crystal	symmetry	case	theory	remark	result	lab value
ordered Rb₀.₅K₀.₅Br	Fm-3m	-	revPBE0	without LO-TO splitting	maximum zone-center phonon frequency (no LO-TO splitting) 76 cm⁻¹	-
HfTa₂W₃	P-3m1	-	r2SCAN+SOC	-	average volume per atom 17.2 A^3/atom	-
Ti2NiPd	P4mm	-	DFT-HSE06	-	heat of formation -0.43 eV/atom	-
ordered Hf₀.₅Zr₀.₅B₂	Pmmm	-	DFT-PBEsol	-	DOS near E_F (about ±0.2 eV) 0.093 states/eV per atom; isotropically averaged Drude plasma energy 4.552 eV; (ρλ)_avg over directions 22.42 10⁻¹⁶ Ω m²	-
PtFe₃	R-3m	-	DFT-r2SCAN	-	net spin moment 2.25 Bohr magnetons per atom	Fe0.75Pt0.25 (Pm-3m): saturation moment per atom 2.15 μB
Nb₅Al	Cmmm	-	DFT-r2SCAN	-	average volume per atom 17.7 A^3/atom	-
MnAlSn	I4mm	-	PET-OMat-S (machine-learned potential)	-	softest optical mode frequency at q = 0 (negative if unstable) 168.5 cm⁻¹	-
Ga₂BP₃	Cmc2₁	+0.75% uniaxial strain along [010]	DFT-r2SCAN	without LO-TO splitting	maximum zone-center phonon frequency (no LO-TO splitting) 690 cm⁻¹	-
TiRh₂	Cmmm	-	DFT-PBEsol	-	DOS near E_F (about ±0.2 eV) 0.691 states/eV per atom	-
La2MgZnN	P4/mmm	at 3 GPa	DFT-HSE06	without LO-TO splitting	maximum zone-center phonon frequency (no LO-TO splitting) 560 cm⁻¹	-
Na2PbGeSe4	Cm	+2.25% biaxial strain in the (010) plane, other dimensions held	DFT-r2SCAN	-	softest optical mode frequency at q = 0 (negative if unstable) 40.38 cm⁻¹	-
RaAs2O6	P-31m	-	HSE06+BSE	-	ground-state direct-exciton binding energy 0.684 eV; n at 589 nm including e–h interaction 1.923	-
BaSnTeO₆	P-6c2	-	DFT-HSE06	-	computed min. direct gap 4.741 eV	-
ordered Rb₀.₈K₀.₂H	R-3m	-2% biaxial strain in the (0001) plane	DSH	-	computed E_gap 5.77 eV	-
MgYCu₂	P4/mmm	on the lattice of MgScCu2	SCAN	-	computed E_gap 0.00 eV	-
Ti₄LiCu	Cmmm	-	DFT-HSE06	-	DOS near E_F (about ±0.2 eV) 0.421 states/eV per atom	-